MgS₂ (space group #194); r2SCAN meta-GGA; lowest q = 0 optical phonon frequency ν_opt (minus sign if imaginary) 39.40 1/cm; mean high-frequency relative permittivity 5.411; n_avg (long-wavelength limit, mean over directions) 2.326
CdS (space group #186), in the unit cell of CdSe; WC; lowest q = 0 optical phonon frequency ν_opt (minus sign if imaginary) 52.00 1/cm
InAlAsSb (space group Pmm2); GGA-PBEsol; calculated minimum direct energy gap 0.178 eV
MoTe₂, sheet, uniaxial ΔL/L0 = +0.8% along the in-plane direction orthogonal to a shortest lattice vector; DFT-LDA; harmonic average of the effective mass of holes over crystal directions 0.647 m_0; strain energy Es 0.621 meV atom⁻¹; 2D uniaxial stress σ (positive in tension) 0.696 N/m
PbSnCSe (space group P3m1); DFT-LDA; calculated minimum direct energy gap 0.450 eV
AlInScN₃ (space group #156), P3m1-ordered, unlike-pair fraction 25%; GGA-PBEsol; atomic volume 11 Å^3/atom
ScSbO₄ (space group #141), in the unit cell of ScPO₄; GGA-PBEsol (remark: without LO-TO splitting); maximum zone-center phonon frequency (no LO-TO splitting) 1120 1/cm
ordered Ga₀.₅Al₀.₅P (space group #8), +2% biaxial strain parallel to (010); GFN1-xTB (tight binding); atomic volume 23 Å^3/atom
MoFeBa₂Se₆ (space group #87); GGA-PBEsol (remark: doubtful); atomic volume 25 Å^3/atom
Al2Pt (space group P4/mmm); SCAN (remark: doubtful: it includes the strain energy of another functional's geometry); formation energy per atom -0.8 eV per atom; vs observed: Al2Pt (Fm-3m): formation enthalpy -252 kJ/mol (quoted from the de Boer and Pretorius compilations)
CrMo₂TaN₄ (space group #156), at p = 9 GPa; DFT-LDA (remark: doubtful); DOS near EF (about ±0.2 eV) 0.371 states/eV per atom
MoSTe, sheet, under an in-plane biaxial strain of +1%; GGA-PBE; ⟨dNN⟩ 2.540 Å; height difference Δz between the highest and lowest atoms 3.353 Å; minimum first-shell distance around Mo 2.447 Å; distance from Mo to its farthest first-shell neighbor 2.726 Å
6H-ZnS (space group #186), initialized in form 2 of P63mc; PBE+D4 (remark: doubtful: it includes the strain energy of another functional's geometry); energy relative to the P63mc (form 1) phase -0.38 meV atom⁻¹
VTa₃Se₁₀ (space group #38); GGA-PBEsol; atomic volume 31 Å^3/atom
Cs2AuAlI6 (space group P4/mmm); GGA-PBE; formation energy per atom -0.9 eV per atom
HfSSe (space group #8); rVV10; incompressibility 37 GPa
Ga₃In₃LuMg (space group #115); PET-OMat-S (machine-learned potential) (remark: without LO-TO splitting); maximum zone-center phonon frequency (no LO-TO splitting) 182 1/cm
MoTa (space group #221), +1.5% biaxial strain parallel to (111); SevenNet-l3i5 (machine-learned potential) (remark: without LO-TO splitting); maximum zone-center phonon frequency (no LO-TO splitting) 165 1/cm
Fe₅Mn (space group #10), +1% biaxial strain parallel to (010); GGA-PBEsol (remark: doubtful); strain energy Es 2.740 meV atom⁻¹
YCuSe2 (space group P21/c); DFT-LDA; harmonic average of the effective mass of holes over crystal directions 0.279 m_0
CsSrCl3 (space group P1), +1.5% shear strain between [100] and [010]; HSE06@PBE; calculated minimum direct energy gap 6.439 eV
Ga5P2As2Sb (space group I-4m2), on the lattice of In5P2As2Sb; DFT-LDA; calculated band gap Eg 0.0 eV
AuBeSb (space group P63mc); PET-MAD-S 1.6 (machine-learned potential); C44 19.66 GPa; ν (Hill average) 0.399; polycrystalline longitudinal elastic wave velocity vl 3.197 km s⁻¹; polycrystalline transverse sound velocity 1.311 km s⁻¹; Debye temperature from elastic wave velocities 161.5 K
TaYO₄ (space group #115), at p = 4.5 GPa; RPBE; calculated band gap Eg 2.5 eV; vs observed: TaYO4 (phase not stated) at ambient pressure: optical gap 5.2 eV (luminescence excitation spectrum)